First-principles data

When MgPb2S2Se (Imm2) is calculated with PBEsol, the unit-cell edge length a is 3.999 Å, the b lattice parameter is 5.873 Å, the unit-cell parameter c is 12.30 Å, the density ρ is 6.686 g cm⁻³, the average nearest-neighbor distance is 2.749 Å and the minimum first-shell distance around Mg is 2.607 Å. When a two-dimensional crystal of Bi5SbS9 is calculated with LDA, the electron band mass is 0.15 m_e. We ran r2SCAN on rock-salt PbS (+2.4% uniaxial strain along [001]) and found that its strain energy E_s is 5.961 meV per atom and its applied uniaxial stress (σ > 0 for tension) is 2.905 GPa. When cubic PbInNb6 (Pm-3, No. 200) is calculated with PBEsol, the density ρ is 9.918 g cm⁻³, the average nearest-neighbor distance is 2.706 Å, the unit-cell edge length a is 5.280 Å and the mean bond length between the Pb site and its 12 nearest neighbours is 2.955 Å. When orthorhombic Nb2BiAuO6 (Pmm2, No. 25) (-4.5% biaxial strain in the (100) plane) is calculated with PBEsol, the first-shell Au bond distance (max.) is 3.190 Å and the strain along the (100) plane normal is 3.410 %. When trigonal Bi4Mg4SrBa (P-3m1, No. 164) (+2.4% uniaxial strain along [1-100]) is calculated with PBE, the electron band mass is 0.03 m_e. We ran rigid-ion Morse (force field) on cubic TiZrBa2O6 (Fm-3m, No. 225) (+1% uniaxial strain along [110]) and found that its volume is 13.8 Å^3/atom. We ran PBEsol on rhombohedral Ti3La4O12 (R-3, No. 148) and found that its calculated E_g (direct) is 2.953 eV. As measured, it has a band gap of 3.95 eV (powder, diffuse reflectance onset). We ran PET-MAD-S 1.6 (machine-learned potential) on Tl3ClBr2 (P-6m2) (+2.4% biaxial strain in the (0001) plane, other dimensions held) and found that its strain energy E_s is 4.478 meV per atom and its direction-averaged in-plane stress σ_ip (positive for tension) is 0.793 GPa. When rhombohedral GaS (R-3m, No. 166) (-3% uniaxial strain along [1-100]) is calculated with GW (G0W0 from PBE), the calculated VBM–CBM gap is 2.31 eV. In experiments on GaS (3-layer polytype, R-3m), the band gap is 2.55 eV (film, room-temperature photoluminescence). When R-phase FeBiO3 is calculated with MACE-MPA-0 (machine-learned potential) (remark: not the ground state), the volume is 13.1 Å^3/atom. Experimentally, it has a volume of 12.47 Å³/atom (295 K, diffraction). When Hf5NbN6 (C2/m) (+1.5% biaxial strain in the (001) plane) is calculated with PBE, the unit-cell edge length a is 14.14 Å, the b lattice parameter is 3.243 Å, the unit-cell parameter c is 6.333 Å, the density ρ is 12.59 g cm⁻³, the average nearest-neighbor distance is 2.248 Å and the minimum first-shell distance around Nb is 2.295 Å. When tetragonal ScLaMgO4 (I4mm, No. 107) is calculated with SCAN (remark: doubtful), the harmonic mean of the directional hole effective masses is 2.873 m_e. When SnSi5C6 (P3m1) is calculated with HSE06@PBE, the calculated VBM–CBM gap is 1.61 eV. We ran PBE on hexagonal GaScLa2O6 (P-6m2, No. 187) and found that its ΔE_f is -3.01 eV atom⁻¹. When BaCaPI (Pmm2) is calculated with r2SCAN, the calculated E_g (direct) is 1.335 eV.